{"compound": "In2BPSb2", "space_group": "I-4m2", "method": "PBE", "volume [Å³/atom]": 26.5}
{"compound": "rock-salt scandium antimonide", "method": "LDA", "volume [Å³/atom]": 23.8, "experiment": "volume = 24.87 Å³/atom (diffraction)"}
{"compound": "CaYGeH", "space_group": "P-6m2", "method": "PBEsol", "volume [Å³/atom]": 21.6}
{"compound": "white tin (tin)", "system": "(001) plane strained biaxially by +0.8%", "method": "PBE+D3(BJ)", "volume [Å³/atom]": 27.4, "experiment": "unstrained Sn (I41/amd): volume = 27.06 Å³/atom (298 K, diffraction)"}
{"compound": "β-nickel hydride", "method": "LDA", "volume [Å³/atom]": 6.0}
{"compound": "Zr2Ga", "space_group": "I4/mcm", "method": "PBEsol", "volume [Å³/atom]": 19.7, "experiment": "volume = 20.39 Å³/atom (diffraction)"}
{"compound": "HfZr2NbN4", "space_group": "P-6m2", "method": "PBEsol", "volume [Å³/atom]": 11.3}
{"compound": "L12 YPt3", "system": "(001) plane strained biaxially by +2%", "method": "PBE", "volume [Å³/atom]": 17.8, "experiment": "unstrained YPt3 (Pm-3m): volume = 16.93 Å³/atom (diffraction)"}
{"compound": "Li8Se3S", "space_group": "Pm-3m", "method": "PBEsol", "volume [Å³/atom]": 16.9}
{"compound": "rhombohedral potassium niobate", "space_group": "R3m", "system": "ε_[0001] = +0.5%, uniaxial", "method": "PBE", "volume [Å³/atom]": 13.4, "experiment": "unstrained KNbO3 (P4mm): volume = 12.98 Å³/atom (diffraction)"}
{"compound": "Ba", "space_group": "Im-3m", "method": "LDA", "volume [Å³/atom]": 53.8, "experiment": "volume = 62.50 Å³/atom (5 K, diffraction)"}
{"compound": "γ-copper(I) iodide", "method": "PBEsol", "volume [Å³/atom]": 26.2, "experiment": "volume = 29.08 Å³/atom (diffraction)"}
{"compound": "NbMo3", "space_group": "P2/m", "method": "PBEsol", "volume [Å³/atom]": 15.8}
{"compound": "TaVN", "space_group": "P4/nmm", "method": "r2SCAN", "volume [Å³/atom]": 11.5}
{"compound": "BAlP2", "space_group": "P3m1", "method": "PBEsol", "volume [Å³/atom]": 15.8}
{"compound": "Mg2FeBr6", "space_group": "Fm-3m", "method": "SevenNet-0 (machine-learned potential)", "volume [Å³/atom]": 24.8}
{"compound": "LaZn5", "space_group": "P6/mmm", "method": "PBE", "volume [Å³/atom]": 17.9, "experiment": "volume = 18.36 Å³/atom (296 K, diffraction)"}
{"compound": "SnSi3", "space_group": "P3m1", "method": "PET-OMAD-S (machine-learned potential)", "volume [Å³/atom]": 23.3}
{"compound": "nitratine (NaNO3)", "space_group": "R-3c", "system": "at 5 GPa", "method": "PBEsol", "volume [Å³/atom]": 10.9, "experiment": "NaNO3 (R-3c) at ambient pressure: volume = 12.69 Å³/atom (diffraction)"}
{"compound": "TaAl", "space_group": "P-3m1", "method": "SevenNet-l3i5 (machine-learned potential)", "volume [Å³/atom]": 17.4}
{"compound": "Al4PAs3", "space_group": "R3m", "method": "r2SCAN", "volume [Å³/atom]": 22.2}
{"compound": "osmium diselenide (OsSe2)", "space_group": "P42/mnm", "method": "MACE-MPA-0 (machine-learned potential)", "volume [Å³/atom]": 20.6, "experiment": "OsSe2 (Pa-3): volume = 17.52 Å³/atom (diffraction)"}
{"compound": "fcc palladium", "system": "at 2 gigapascals", "method": "GFN1-xTB (tight binding)", "volume [Å³/atom]": 15.6, "experiment": "Pd (Fm-3m) at ambient pressure: volume = 14.75 Å³/atom (diffraction)"}
{"compound": "1T-palladium ditelluride", "system": "at 3 gigapascals", "method": "PBEsol", "volume [Å³/atom]": 23.0, "experiment": "PdTe2 (P-3m1) at ambient pressure: volume = 23.90 Å³/atom (113 K, diffraction)"}